DFT results

* ordered In0.2Al0.8Sb (R3m): LDA formation energy -0.17 eV/atom
* ferroelectric LiTaO3 (R3c), -1.6% uniaxial strain along [0001]: r2SCAN+SOC volume 10.4 Å³/atom [experimental value: unstrained LiTaO3 (R3c): volume = 10.56 Å³/atom (diffraction)]